Computed values

At the PBEsol+SOC level, CoPt4Cu3 in I4/mmm shows a magnetic moment of 0.00 μB/atom.

At the PBE+U level, Sn3AlZr2Gd3 in P63/mcm shows a magnetic moment of 2.60 μB/atom.

According to HISS, Tl2MnSiTe4 in I-42m has a magnetic moment of 0.00 μB/atom.

According to rMGGAC, MnPt3Fe4 in Pmmm has a magnetic moment of 2.16 μB/atom.

At the HSE06 level, Al4Co6Rh3Ag3 in Cm shows a magnetic moment of 0.72 μB/atom.

According to LDA, Ni4CoY2Si3 in P-4m2 has a magnetic moment of 0.18 μB/atom.

At the v2-sregTM level, D03 GaFe3 shows a magnetic moment of 1.57 μB/atom.

According to PBEsol, Ni2Pt2Co3Mn in P-4m2 (at a pressure of 4 GPa) has a magnetic moment of 1.28 μB/atom.

At the HSE06 level, AgNiI4 in C2 (+1.5% shear strain between [010] and [100]) shows a magnetic moment of 0.00 μB/atom.

According to PBEsol, VC in P-6m2 has a magnetic moment of 0.28 μB/atom.

At the PBEsol level, Ga5FeOs4 in P4/mmm (+1.6% biaxial strain in (110), no Poisson relaxation) shows a magnetic moment of 0.15 μB/atom.

At the WC level, MoCdF6 in R-3 (+1.6% biaxial strain in (0001), no Poisson relaxation) shows a magnetic moment of 0.25 μB/atom.

According to PBEsol, MgAu2Gd in Fm-3m has a magnetic moment of 1.79 μB/atom.

According to PBEsol, V2NbZrN4 in P4/mmm has a magnetic moment of 0.12 μB/atom.

At the r2SCAN+rVV10 level, CuSc4MnSe8 in R3m shows a magnetic moment of 0.29 μB/atom.

According to PBEsol, Fe2TiSr3O9 in P4/mmm ([110] axis strained uniaxially by +0.8%) has a magnetic moment of 0.44 μB/atom.

According to MS0, Pt3Co in Pm-3m (up-up-down-down spin configuration) has a magnetic moment of 0.00 μB/atom. In experiments on Co0.25Pt0.75 (Pm-3m), the saturation moment per atom is 0.61 μB.

According to HSE06, NiBa3N2O in P4/mmm has a magnetic moment of 0.29 μB/atom.

According to WC, FeTa in Pm-3m (tetrahedral spin order) has a magnetic moment of 0.00 μB/atom.

According to MS-B86bl, PbTi3O in Pm-3m has a magnetic moment of 0.76 μB/atom.

According to PBEsol+SOC, RuLaBa2O6 in P-1 has a magnetic moment of 0.30 μB/atom.

At the rVV10 level, C10H2CuF12O4 in P-1 (at a pressure of 2 GPa) shows a magnetic moment of 0.03 μB/atom.

At the r2SCAN level, Al3CoAg2 in P3m1 shows a magnetic moment of 0.24 μB/atom.

At the PBEsol level, C12H16Cl2CuN4O2 in P-1 shows a magnetic moment of 0.03 μB/atom.

According to r2SCAN+rVV10, CrPdSe4 in P2/m ((100)-layered antiferromagnetic order) has a magnetic moment of 0.00 μB/atom.

At the LDA level, Ni7Zr in P-6m2 shows a magnetic moment of 0.14 μB/atom.

At the r2SCAN level, Ru2LaKO6 in C2/m shows a magnetic moment of 0.40 μB/atom.

At the optB88-vdW level, CuPdCo4 in P-6 ([11-20] axis strained uniaxially by +1.6%) shows a magnetic moment of 1.14 μB/atom.

According to BLYP, RbIn2TiCl6 in R3 has a magnetic moment of 0.10 μB/atom.

At the AM05 level, Pb2CrReO6 in Fm-3m (remark: doubtful) shows a magnetic moment of 0.10 μB/atom.

According to LDA (VWN), Pd2USi2 in I4/mmm (+3.6% biaxial strain in (001), no Poisson relaxation) has a magnetic moment of 0.00 μB/atom.

According to PBEsol, Pb2IrU in Immm has a magnetic moment of 0.45 μB/atom.